DFT results

- CoB (cobalt monoboride) in Pnma: hybrid DFT (HSE06) m_spin(Co) 0.00 Bohr magnetons
- spinel cobalt(II,III) oxide: LAK m_spin(Co) 2.45 Bohr magnetons [experiment: ordered moment 3.4 μB (spinel, for Co, neutron diffraction)]
- rutile cobalt(II) fluoride: revTPSS m_spin(Co) 2.56 Bohr magnetons [experiment: ordered moment 2.57 μB (rutile, powder, for Co, neutron diffraction)]
- Heusler GaVCo2: DFT (PBE) m_spin(Co) 0.94 Bohr magnetons, m_spin(V) 0.19 Bohr magnetons
- linnaeite (tricobalt tetrasulfide): vdW-DF-cx m_spin(Co) 0.00 Bohr magnetons
- rock-salt CoO in Fm-3m: AM05 m_spin(Co) 2.25 Bohr magnetons [experiment: ordered moment 3.8 μB (for Co, bulk)]
- Cu2CoSnS4 in I-42m: r2SCAN+D4 m_spin(Co) 2.22 Bohr magnetons
- CoBaF4 in Cmc2_1: r2SCAN+D4 m_spin(Co) 2.56 Bohr magnetons [experiment: ordered moment 3.4 μB (for Co, 4.7 K)]
- CoLuC2 in Amm2: rVV10 m_spin(Co) 0.00 Bohr magnetons
- garnet-type Al2Co3Si3O12: AM05 m_spin(Co) 2.53 Bohr magnetons
- hcp Co in P63/mmc: DFT (r2SCAN) m_spin(Co) 1.89 Bohr magnetons [experiment: ordered moment 1.71 μB (powder, for Co)]
- Heusler SnMnCo2: RPBE m_spin(Co) 0.99 Bohr magnetons, m_spin(Mn) 3.24 Bohr magnetons [experiment: ordered moment 0.75 μB (L2_1, for Co), ordered moment 4 μB (L2_1, for Mn)]
- Heusler MnCo2Si: vdW-DF2 m_spin(Co) 1.07 Bohr magnetons, m_spin(Mn) 2.93 Bohr magnetons [experiment: ordered moment 0.75 μB (Heusler, for Co), ordered moment 3.6 μB (L21, for Mn)]
- Heusler Co2FeGe in Fm-3m: BLYP m_spin(Co) 1.41 Bohr magnetons, m_spin(Fe) 2.87 Bohr magnetons [experiment: ordered moment 2.56 μB (for Fe, 5 K, powder neutron diffraction)]
- Sr2Co2O5 in Ima2: HSE06+D3 m_spin(Co) 2.92 Bohr magnetons, m_spin(O) 0.28 Bohr magnetons [experiment: ordered moment 3.12 μB (for Co, give or take 0.13, the larger of two, on the octahedral site, at 10 K, by neutron diffraction, on a powder)]
- inverse spinel cobalt ferrite in Imma: HSE06+D3 (remark: D3 may have made this false) m_spin(Co) 2.57 Bohr magnetons, m_spin(Fe) 3.99 Bohr magnetons